Computed values

crystal & symmetry & method & remark & result & observed \\
\hline
FePt$_3$ & I4/mmm, #139 & r2SCAN meta-GGA & - & E$_{AFM}$ − E$_{FM}$ at the same geometry 93.7 meV per magnetic atom; Δ(E$_{AFM}$ − E$_{FM}$) per +1% volumetric strain 1.40 meV per magnetic atom; relative volume excess of the ferromagnetic state over the antiparallel spin state 0.16 %; moment magnitude with parallel spin alignment relative to that with antiparallel alignment 1.24 & - \\
Cs3AgPt2Te4 & C2/m & r2SCAN meta-GGA & - & E$_f$ -0.79 eV/atom & - \\
Y2Co15Al2 & R-3m & r2SCAN meta-GGA & - & density 7.58 g/cm³; decomposition energy ΔE$_d$ (compound minus competing phases) 44 meV per atom; E$_{coh}$ 4.68 eV/atom; total density of states (TDOS) at E$_F$ 0.67 per eV per atom & - \\
Na$_4$Gd$_2$O$_5$ & I4/mmm, #139 & r2SCAN meta-GGA & - & E$_f$ -2.35 eV/atom & - \\
RbMgP & P4/nmm, #129 & r²SCAN+rVV10 & - & calculated direct gap E$_g$^dir 2.20 eV & - \\
CdGa$_4$Sb$_4$Te & Cm, #8 & HSE06 hybrid DFT & - & calculated direct gap E$_g$^dir 0.88 eV & CdGa4Sb4Te (alloy, F-43m): band gap = 0.8 eV (300 K, handbook value) \\
Ta$_7$V$_2$O$_9$ & C2, #5 & DFT (PBE) & - & density 11.46 g/cm³; decomposition energy ΔE$_d$ (compound minus competing phases) 36 meV per atom; E$_{coh}$ 7.29 eV/atom; total density of states (TDOS) at E$_F$ 0.46 per eV per atom & - \\
FeF$_3$ (iron(III) fluoride) & P6/mmm, #191 & r²SCAN+U & - & total magnetic moment per atom 0.00 μB/atom & - \\
NbO2I & Pnma & HSE06 hybrid DFT & - & calculated direct gap E$_g$^dir 2.16 eV & - \\
SmAgSb$_2$ & P4/nmm, #129 & DFT (PBEsol) & 4f moments left out & total magnetic moment per atom 0.00 μB/atom & - \\
HfSeS & R$\bar{3}$m, #166 & r2SCAN meta-GGA & - & E$_f$ -1.68 eV/atom & - \\
CuTiF$_7$ & Imma, #74 & r2SCAN meta-GGA & - & largest atomic magnetic moment 1.20 μ_B; net magnetization 0.00 T; lowest energy among non-FM spin configurations, referenced to FM -55 meV per magnetic atom & - \\
Cs$_2$AgCuO$_2$ & C2/m, #12 & HSE06 hybrid DFT & - & calculated direct gap E$_g$^dir 2.38 eV & - \\
CsWO$_2$N & Pbcm, #57 & r2SCAN meta-GGA & - & modulus of rigidity 12 GPa; Young's modulus 29 GPa & - \\
beta-germanium nitride & P6$_3$/m, #176 & HSE06 hybrid DFT & - & calculated direct gap E$_g$^dir 3.70 eV & - \\
Ti$_2$CuN & P6$_3$/mmc, #194 & r²SCAN+rVV10 & - & density 5.86 g/cm³; decomposition energy ΔE$_d$ (compound minus competing phases) 113 meV per atom; E$_{coh}$ 5.71 eV/atom; total density of states (TDOS) at E$_F$ 0.42 per eV per atom & - \\
K2CuRhCl6 & P4/mnc & DD-r²SCANH with spin-orbit coupling & - & calculated bandgap 1.71 eV & - \\
MnVO$_4$ & I4$_1$md, #109 & r²SCAN+U & - & density 4.91 g/cm³; decomposition energy ΔE$_d$ (compound minus competing phases) 33 meV per atom & - \\
La2PtSi2 & C2/m & r2SCAN meta-GGA & - & current spin polarisation (positive for majority spin) 0.0 % & - \\
LiTl2RhCl6 & P-3m1 & r²SCAN+rVV10 & - & cell volume per atom 23.7 Å^3/atom & - \\
CuMn$_2$O$_4$ (copper manganite) & C2/m, #12 & r2SCAN meta-GGA & the magnetic order is undecided & total magnetic moment per atom 0.00 μB/atom & - \\
KCo$_4$O$_8$ & P2$_1$/m, #11 & HSE06 hybrid DFT & - & largest atomic magnetic moment 0.83 μ_B; net magnetization 0.00 T & - \\
LuOF (lutetium oxyfluoride) & P4/nmm, #129 & rev-vdW-DF2 & - & total magnetic moment per atom 0.00 μB/atom & - \\
TlF (thallium fluoride) & Pbcm, #57 & PBE0 & - & cell volume per atom 25.0 Å^3/atom & volume = 21.68 Å³/atom (diffraction) \\
ScIr$_3$ & P4/mmm, #123 & r2SCAN meta-GGA & - & bulk elastic modulus 264 GPa & - \\
RhSeCl & P6$_3$mc, #186 & r²SCAN+rVV10 & - & total magnetic moment per atom 0.00 μB/atom & - \\
SrNi$_5$As$_3$ & Cmcm, #63 & DFT (PBE) & - & E$_f$ -0.52 eV/atom & - \\
Ba2CaTeO6 & Fm-3m & AFQMC on the volume (against r²SCAN) & - & AFQMC volume correction -0.9 % & - \\
MnRhIr$_2$Si$_2$ & Pm, #6 & r2SCAN meta-GGA & - & modulus of rigidity 64 GPa; Young's modulus 173 GPa & - \\
Li$_2$AgAlP$_2$ & P$\bar{4}$m2, #115 & r2SCAN meta-GGA & - & E$_f$ -0.61 eV/atom & - \\
W$_2$RuB$_2$ & Cmmm, #65 & r2SCAN meta-GGA & - & modulus of rigidity 173 GPa; Young's modulus 443 GPa & - \\
Ac2Cu2O5 & P42/mmc & r2SCAN meta-GGA & - & total magnetic moment per atom 0.00 μB/atom & - \\